First-principles data

orthorhombic titanium(II) chloride (Fmm2), +1% biaxial strain in the (010) plane / rVV10 / calculated band gap 0.72 eV
monoclinic K3Nb2S11 (potassium niobium sulfide) (C2/c) / hybrid DFT (HSE06) / calculated band gap 2.34 eV
tetragonal MnInGe (manganese indium germanide) (I4mm) / DFT (r2SCAN) / calculated band gap 0.00 eV
Ag8In (I4/mmm) / DFT-PBEsol / calculated band gap 0.00 eV
C2H6Zn (P21/c) / HSE06+D3(BJ) / calculated band gap 5.47 eV
triclinic C18H12AgS12 (P-1) / N12 / calculated band gap 0.00 eV
monoclinic ordered In0.5Al0.5S (Cm), on the lattice of InAlSe2 / sX-LDA / calculated band gap 1.70 eV
HfNbCS (P-3m1) / rev-vdW-DF2 / calculated band gap 0.00 eV
orthorhombic ordered CdSe0.25Te0.25S0.5 (Amm2), +0.8% biaxial strain in the (100) plane / HSE06@PBE / calculated band gap 0.97 eV
rhombohedral ordered In0.2Al0.8P0.8Sb0.2 (R3m), +3% biaxial strain in the (0001) plane, other dimensions held / hybrid DFT (HSE06) / calculated band gap 1.23 eV
tetragonal La2YAlO6 (lanthanum yttrium aluminum oxide) (I4/m) / DFT (r2SCAN) / calculated band gap 3.83 eV
tetragonal LaZnAl2Ge (lanthanum zinc aluminum germanide) (I4mm) / hybrid DFT (HSE06) / calculated band gap 0.00 eV
triclinic C8H5ClAs4 (P-1) / r2SCAN+D4 / calculated band gap 1.74 eV
trigonal ordered ZnS0.5Se0.25Te0.25 (P3m1), -1% uniaxial strain along [0001] / PBEsol+D3(BJ) / calculated band gap 0.27 eV
orthorhombic ordered Ga0.25Al0.75P (Amm2) / DFT (r2SCAN) / calculated band gap 1.91 eV
rhombohedral BrCa4HN2 (R-3m) / rMS-RPBEl / calculated band gap 2.48 eV
tetragonal intermetallic Nb2CoIrNi8 (P-4m2), +1.6% uniaxial strain along [100], other dimensions held / DFT (r2SCAN) / calculated band gap 0.00 eV
monoclinic intermetallic AuAg2Bi4 (C2/m) / WC / calculated band gap 0.00 eV
beta-silver bismuth diselenide / DFT (r2SCAN) / calculated band gap 0.49 eV; vs observed: AgBiSe2 (P-3m1): band gap = 0.6 eV (at an unstated temperature)
LaCoZn3 (Pm-3m), at 15 GPa / DFT (r2SCAN) / calculated band gap 0.00 eV
monoclinic GePdS2Se (C2/m), -0.75% biaxial strain in the (010) plane / hybrid DFT (HSE06) / calculated band gap 2.01 eV
rhombohedral NbVRu3Si2 (niobium vanadium ruthenium silicide) (R3m) / TPSS / calculated band gap 0.00 eV
rhombohedral Ga13P2 (gallium phosphide) (R-3m) / hybrid DFT (HSE06) / calculated band gap 0.00 eV
rhombohedral intermetallic Hf4AuCu2Ga (R-3m) / DFT (r2SCAN) / calculated band gap 0.00 eV